Computed values

Crystal; Space group; System; expt.; Theory; Remark; Result
tetragonal As2 Cu2 K1; I4/mmm; -; -; rev-vdW-DF2; -; formation energy -0.23 eV/atom
orthorhombic Ga1 La3; Cmcm; -; -; GGA-PBE; -; spin polarisation of the current, negative for the minority spin 0.0 %
tetragonal Ce1 Li1 N1 S1; P4/nmm; -; -; the Wannier-Mott model (on r2SCAN's masses and permittivity); -; "binding energy of the exciton by the Wannier-Mott model 0.128 eV; radius of the exciton by the Wannier-Mott model 6.8 Å"
tetragonal Ga4 Li3; P-4m2; -; -; anisotropic Eliashberg theory in PBEsol; -; superconducting temperature by anisotropic Eliashberg theory 0.0 K
cubic Hg2 Sr1 Tl1; Fm-3m; wavelength: 532, thickness: 10; -; GGA-PBEsol; -; "least plasma energy over polarisations 6.43 eV; reflectance at 532 nm 61 %; plasmonic quality −ε1/ε2 at 532 nm 0.33; lightness L* 79; redness a* -4; yellowness b* -7"
ScGeH; Cmcm; -; -; r2SCAN with the coupling to phonons; -; Sommerfeld coefficient γ in r2SCAN 2.39 mJ/(mol K²)
tetragonal Cu1 F4 Na1; I4/mcm; -; -; r²SCAN; without LO-TO splitting; highest zone-center phonon frequency 665 cm-1
double perovskite lanthanum zinc titanate; -; -; band gap = 3.9 eV (powder, diffuse reflectance); G0W0 from r2SCAN; -; "least direct gap by G0W0 from r2SCAN 5.00 eV; excess of the least direct gap over the band gap by G0W0 from r2SCAN 0.00 eV"
tetragonal Hg2 Se4 Si1; I-4; -; -; HSE; -; "theoretical least direct gap 1.73 eV; theoretical band gap with spin-orbit coupling 1.60 eV"
monoclinic As1 P1 V1; C2/m; -; -; r²SCAN; -; volume 15.0 Å³/atom
rhombohedral Ca1 S4 Sb2; R-3m; -; -; optB86b-vdW; -; density 4.05 g/cm³
tetragonal Ag1 O2 Ra1; P4/mmm; double counting: following, kelvin: 600; -; PBEsol+DMFT at 600 K, paramagnetic; -; "paramagnet's gap by DMFT 0.0 eV; mass enhancement by DMFT 1.0; electronic heat capacity coefficient γ by DMFT, per formula unit 1.5 mJ/(mol K²); paramagnet's largest lasting local moment along one axis by DMFT 0.0 μB; largest instantaneous local moment along one axis by DMFT 0.58 μB"
tetragonal Au2 In1 Pb3; P-4m2; -; -; r²SCAN; -; theoretical band gap 0.00 eV
hexagonal Sc1 Te2 Tl1; P63/mmc; -; -; r²SCAN; -; formation energy -1.07 eV/atom
rhombohedral Be4 Cu1 Pt1; R3m; -; -; isotropic Eliashberg theory in PBEsol; -; superconducting temperature by isotropic Eliashberg theory 4.7 K
Rb2LiAlF6; Fm-3m; -; -; GGA-PBEsol; -; formation energy -3.19 eV/atom
trigonal Ca1 In5 N2; P-3m1; wavelength: 633, thickness: 10; -; r2SCAN+rVV10, for the best-conducting or the mean polarisation; -; energy of the lowest plasmon for the best-conducting or the mean polarisation 12.35 eV
RbAu3Se2; P-3m1; -; -; r2SCAN+rVV10; -; formation energy -0.44 eV/atom
tetragonal Mg1 Na1 Sb1; P4/nmm; -; -; r²SCAN; -; mean electron effective mass 0.43 m_e
orthorhombic dicadmium stannate (Cd2SnO4); Pbam; -; -; r2SCAN+rVV10; -; formation energy -1.62 eV/atom
tetragonal Au1 Be2 Ta2; P4/mbm; -; -; PBEsol, Reuss's bound at 300 K; -; Reuss bulk modulus at 300 K by PBEsol 196.7 GPa
trigonal I4 Mg2 Pt1 Te2; P-3m1; -; -; vdW-DF3-opt2; -; "density 5.90 g/cm³; energy above competing phases 31 meV/atom"
trigonal O1 Rb6 Se2; P-3m1; -; -; r2SCAN+rVV10; -; net magnetic moment 0.00 μB/atom
rhombohedral Al4 N5 Zr1; R3m; -; -; r²SCAN; -; net magnetic moment 0.00 μB/atom
NaSr2SbO; Cmcm; -; -; r²SCAN; -; mean electron effective mass 0.49 m_e
orthorhombic Ir1 Sc2; Pnma; -; -; r²SCAN; -; Fermi velocity 1.80 10⁵ m/s
K5Na5Ga2O8; Cm; -; -; r²SCAN; -; formation energy -1.60 eV/atom
tetragonal Cd1 I4 Li2; I-42m; -; -; r2SCAN+rVV10; -; "Fröhlich coupling α of the electrons 1.50; binding of the electrons' large polaron 37.2 meV; mean energy of the longitudinal polar phonons 24 meV; static permittivity behind the polarons 5.4"
rhombohedral In2 Li1 Mg2; R-3m; -; -; r2SCAN+rVV10; -; formation energy -0.10 eV/atom
rhombohedral Al1 Be4 C3; R-3m; -; -; time-dependent LDA; -; main peak of electron energy loss by TDDFT 22.2 eV
monoclinic lithium aluminum hexafluoride (Li3AlF6); C2; -; -; r²SCAN; -; theoretical least direct gap 9.38 eV
BaSrSnO4; I4mm; -; -; HSE; -; "theoretical least direct gap 4.85 eV; theoretical band gap with spin-orbit coupling 4.51 eV; density 6.21 g/cm³; energy above competing phases 16 meV/atom"